First-principles data

DD-r2SCANH gives Cd2Ga2S5 (P-3m1, No. 164) a calculated smallest direct gap of 1.926 eV.
WC gives GeTe2 (Fdd2, No. 43) (-3% biaxial strain in the (001) plane) a calculated smallest direct gap of 0.548 eV.
r2SCAN+D3(BJ) gives MgHe2TiF6 (Fm-3m, No. 225) a calculated smallest direct gap of 5.183 eV.
mBEEF predicts that TiSiO4 (I41/a) has a calculated smallest direct gap of 2.996 eV.
DFT-HSE06 gives ZrHf2S2Se4 (P-3m1, No. 164) a calculated smallest direct gap of 1.870 eV.
r2SCANh predicts that Ga2Al2P3Sb (R3m, No. 160) has a calculated smallest direct gap of 0.965 eV.
DD-r2SCANH+SOC gives InSbS3 (Cmc2_1, No. 36) (on the lattice of InAsS3) a calculated smallest direct gap of 1.821 eV.
DFT-r2SCAN predicts that AgNb3O8 (C2/c, No. 15) has a calculated smallest direct gap of 2.134 eV.
evGW0@PBEsol predicts that MgZn2Se3 (P6_3mc, No. 186) has a calculated smallest direct gap of 2.872 eV.
DFT-HSE06 predicts that Ca2Cu4Te3Se (Cm) (at 3 GPa) has a calculated smallest direct gap of 1.707 eV.
BEEF-vdW gives CdZn5O6 (C222, No. 21) a calculated smallest direct gap of 0.614 eV.
MVS gives Sn4GeTe5 (I4) a calculated smallest direct gap of 0.378 eV.
DFT-PBEsol gives half-Heusler TiIrSb (+1.2% uniaxial strain along [110]) a calculated smallest direct gap of 1.666 eV. Experimentally, unstrained TiIrSb (F-43m) has a smallest direct gap of 2.4 eV (powder, diffuse reflectance).
DFT-r2SCAN gives GaAlS2Se (Cm) (+2.4% uniaxial strain along [010]) a calculated smallest direct gap of 2.479 eV.
DD-r2SCANH gives BaCd2O3 (P-3m1, No. 164) (on the lattice of SrCd2O3) a calculated smallest direct gap of 3.126 eV.
DFT-PBEsol predicts that RbNaGe2H6 (Pm) has a calculated smallest direct gap of 2.152 eV.
PBE0 predicts that Y2ScInN4 (Cmmm, No. 65) (+1.2% biaxial strain in the (001) plane) has a calculated smallest direct gap of 2.538 eV.
PBE0+SOC gives AlN (R3m, No. 160) a calculated smallest direct gap of 6.287 eV. When AlN (F-43m) is measured, the smallest direct gap is 5.93 eV (film, spectroscopic ellipsometry).
revTPSS gives Al4CN2O (I-42m) (at 3 GPa) a calculated smallest direct gap of 2.449 eV.
LDA (VWN) predicts that SnTiS2Se2 (P3m1, No. 156) (remark: doubtful: the gap is so narrow that the bands may be crossed or inverted) has a calculated smallest direct gap of 0.126 eV.
GW (G₀W₀@r2SCAN) gives TlVF6 (R-3m, No. 166) a calculated smallest direct gap of 6.359 eV.
sX-LDA predicts that InAl4SbAs4 (Imm2) (+1.5% biaxial strain in the (001) plane, other dimensions held) has a calculated smallest direct gap of 1.127 eV.
DFT-r2SCAN gives AlGaZnO4 (R3m) a calculated smallest direct gap of 2.525 eV.
mBJ gives chalcopyrite BeSiN2 (at 5 GPa) a calculated smallest direct gap of 5.141 eV.
DD-PBE0 gives Sr2YAgSe4 (P2/m, No. 10) (at 4 GPa) a calculated smallest direct gap of 2.169 eV.
HSE06@PBE gives SbAsO4 (I4_1/a, No. 88) a calculated smallest direct gap of 3.471 eV.
DFT-HSE06 gives wurtzite CdSe (P6_3mc, No. 186) (-2.25% uniaxial strain along [11-20], other dimensions held) a calculated smallest direct gap of 1.550 eV. In the lab, unstrained CdSe (hexagonal, P63mc) shows a band gap of 1.7 eV.
BLYP+D3 predicts that GeSiO4 (Cmmm, No. 65) (+2% biaxial strain in the (001) plane, other dimensions held) has a calculated smallest direct gap of 2.579 eV.
GLLB-SC predicts that Cd2GeSiAs4 (I-4, No. 82) has a calculated smallest direct gap of 0.561 eV.
r2SCAN+rVV10 gives Mg2SnZnO4 (Pmm2) a calculated smallest direct gap of 2.066 eV.
DFT-HSE06 gives GaAl2N3 (P-3m1) (+2% uniaxial strain along [11-20], other dimensions held) a calculated smallest direct gap of 5.346 eV. Measurements on GaAl2N3 (alloy, P63mc) find a band gap of 4.87 eV (film, optical transmittance and reflectance).
HISS predicts that Ga3AlAs3Sb (R3m, No. 160) has a calculated smallest direct gap of 1.074 eV.